Simulation summary

HSE06 run on Al7As3Sb4 in R3m, P substituting for As (site 2 of 3), 1 in 12 finished: calculated width of the largest electronic gap close to E_F = 1.129 eV, calculated HOMO-LUMO gap = 1.129 eV
HSEsol run on ReSSe in I-4m2, neutral antisite S on the Se sublattice, 24-atom cell finished: calculated width of the largest electronic gap close to E_F = 0.986 eV, calculated HOMO-LUMO gap = 0.986 eV [lab value: undoped ReSSe (alloy, P-1): optical gap = 1.39 eV (exciton peak in optical absorption)]
HSE06 run on cristobalite-like GeSe2 in I-42d, Zn dopant on a Ge site, 25% Zn finished: calculated width of the largest electronic gap close to E_F = 1.497 eV, calculated HOMO-LUMO gap = 1.497 eV [lab value: undoped GeSe2 (amorphous): optical gap = 2.24 eV (298 K, approximate)]
revPBE0 run on quartz (SiO2) in P3_221 finished: calculated width of the largest electronic gap close to E_F = 8.647 eV, calculated HOMO-LUMO gap = 8.647 eV [lab value: band gap = 8.9 eV (hexagonal, direct)]
HSE06 run on Ag2CdP2S6, neutral P-on-Ag antisite in a sheet, 33-atom cell finished: calculated width of the largest electronic gap close to E_F = 2.008 eV, calculated HOMO-LUMO gap = 2.008 eV
DD-r2SCANH run on Cd6MgTe7 in Cm, Sb dopant on a Cd site (site 3 of 3), 1 in 12 finished: calculated width of the largest electronic gap close to E_F = 1.357 eV, calculated HOMO-LUMO gap = 1.357 eV, total spin magnetic moment of the cell = 1 Bohr magnetons, largest atomic spin magnetic moment = 0.436 Bohr magnetons
HSE06 run on Ti2ZrH4 in Fd-3m, Hf dopant on a Ti site, 1 in 16 (remark: doubtful: the k-points may have missed a band edge, or a crossing of bands) finished: calculated width of the largest electronic gap close to E_F = 0.284 eV, calculated HOMO-LUMO gap = 0.284 eV
GW (G0W0 from r2SCAN) run on BaH2O7Cl2 in C2/c, Br dopant on a Cl site, 1 in 4 finished: calculated width of the largest electronic gap close to E_F = 8.208 eV, calculated HOMO-LUMO gap = 8.208 eV
LDA run on HgC4N2H4Br2 in C2/m, neutral H vacancy, 26-atom cell finished: calculated width of the largest electronic gap close to E_F = 0.932 eV, calculated HOMO-LUMO gap = 0.932 eV
r2SCAN run on Zn3Cd2Mg2S7 in P1, neutral antisite Zn on the Cd sublattice (site 2 of 2), 28-atom cell finished: calculated width of the largest electronic gap close to E_F = 2.574 eV, calculated HOMO-LUMO gap = 2.574 eV
HSE06 run on Ba4PbSn3O12 in Im-3m, Cr substituting for Sn, 1 in 6 (remark: doubtful) finished: calculated width of the largest electronic gap close to E_F = 2.008 eV
LDA run on TaOI2, sheet finished: calculated width of the largest electronic gap close to E_F = 0.811 eV, calculated HOMO-LUMO gap = 0.811 eV
r2SCAN run on InGa5P6 in P2, neutral In-on-Ga antisite (site 2 of 3), 24-atom cell finished: calculated width of the largest electronic gap close to E_F = 1.778 eV, calculated HOMO-LUMO gap = 1.778 eV
r2SCAN+D3(BJ) run on AgC4N3 in Ima2, Pt dopant on an Ag site, 1 in 6 finished: calculated width of the largest electronic gap close to E_F = 1.673 eV, calculated HOMO-LUMO gap = 1.021 eV
HSE06 run on GaNiTlF6 in P312, neutral O interstitial, 27-atom cell finished: calculated width of the largest electronic gap close to E_F = 5.777 eV, calculated HOMO-LUMO gap = 5.777 eV, total spin magnetic moment of the cell = 6 Bohr magnetons, largest atomic spin magnetic moment = 1.800 Bohr magnetons
r2SCAN run on Lu2Si2O7 in C2/m, Sc dopant on a Lu site, 10% Sc finished: calculated width of the largest electronic gap close to E_F = 5.283 eV, calculated HOMO-LUMO gap = 5.283 eV [lab value: undoped Lu2Si2O7 (C2/m): optical gap = 7.15 eV (10 K, exciton peak in synchrotron VUV luminescence excitation)]
HSE06 run on bixbyite In2O3 in Ia-3, Te dopant on an In site (site 1 of 2), 1 in 16 finished: calculated width of the largest electronic gap close to E_F = 1.691 eV, calculated HOMO-LUMO gap = 0.000 eV [lab value: undoped In2O3 (bixbyite, Ia-3): band gap = 2.9 eV]
HSE06 run on La3YO6 in R-3 finished: calculated width of the largest electronic gap close to E_F = 5.382 eV, calculated HOMO-LUMO gap = 5.382 eV
r2SCAN+rVV10 run on In2CuLiS4 in I-4, Ni dopant on a Cu site, 1 in 4 finished: calculated width of the largest electronic gap close to E_F = 0.477 eV, calculated HOMO-LUMO gap = 0.477 eV
HSE06 run on AlAg2AsS4 in P1 finished: calculated width of the largest electronic gap close to E_F = 2.209 eV, calculated HOMO-LUMO gap = 2.209 eV
HSE06 run on Rb2NiF4 in I4/mmm finished: calculated width of the largest electronic gap close to E_F = 6.257 eV, calculated HOMO-LUMO gap = 6.257 eV, largest atomic spin magnetic moment = 1.784 Bohr magnetons
HSE06 run on Pb6SSe3Te2 in Pmm2 finished: calculated width of the largest electronic gap close to E_F = 0.717 eV, calculated HOMO-LUMO gap = 0.717 eV
r2SCANh run on ordered Sc0.2In0.6Ga0.2N in Imm2 finished: calculated width of the largest electronic gap close to E_F = 1.294 eV, calculated HOMO-LUMO gap = 1.294 eV
vdW-DF3-opt2 run on Sc2SrO4 in Fd-3m finished: calculated width of the largest electronic gap close to E_F = 3.526 eV, calculated HOMO-LUMO gap = 3.526 eV
LDA run on CaSr2O3 in P-3m1 finished: calculated width of the largest electronic gap close to E_F = 3.144 eV, calculated HOMO-LUMO gap = 3.144 eV
r2SCAN+D4 run on Cd5S4Te in I-4m2, Br substituting for Te, 1 in 5 finished: calculated width of the largest electronic gap close to E_F = 1.183 eV, calculated HOMO-LUMO gap = 0.000 eV [lab value: CdS0.8Te0.2 (alloy, wurtzite, P63mc): optical gap = 2.0 eV (film, direct allowed transition, optical transmission)]
HSE06 run on MgB4 in Pnma, O dopant on a B site (5-fold site), 1 in 32 finished: calculated width of the largest electronic gap close to E_F = 0.772 eV, calculated HOMO-LUMO gap = 0.000 eV
HISS run on stannite-type ZnCu2GeTe4 (remark: doubtful) finished: calculated width of the largest electronic gap close to E_F = 0.822 eV
DSH run on BaSi4O9 in P-6c2, H dopant on an O site (3-fold site), 1 in 18 finished: calculated width of the largest electronic gap close to E_F = 5.878 eV, calculated HOMO-LUMO gap = 2.114 eV, total spin magnetic moment of the cell = 1 Bohr magnetons, largest atomic spin magnetic moment = 0.075 Bohr magnetons
HSE06 run on AlGa5N3P3 in Cm, neutral vacancy on the Ga sublattice (next to 1 N), 36-atom cell finished: calculated width of the largest electronic gap close to E_F = 0.641 eV, calculated HOMO-LUMO gap = 0.000 eV
HSE06 run on Zn3K2O4 in C2/c, neutral H interstitial, 36-atom cell finished: calculated width of the largest electronic gap close to E_F = 2.837 eV, calculated HOMO-LUMO gap = 0.000 eV
HSE06 run on ordered Ga0.5Al0.5As in Pm, neutral As interstitial, 48-atom cell finished: calculated width of the largest electronic gap close to E_F = 0.693 eV, calculated HOMO-LUMO gap = 0.531 eV, total spin magnetic moment of the cell = 1 Bohr magnetons, largest atomic spin magnetic moment = 0.178 Bohr magnetons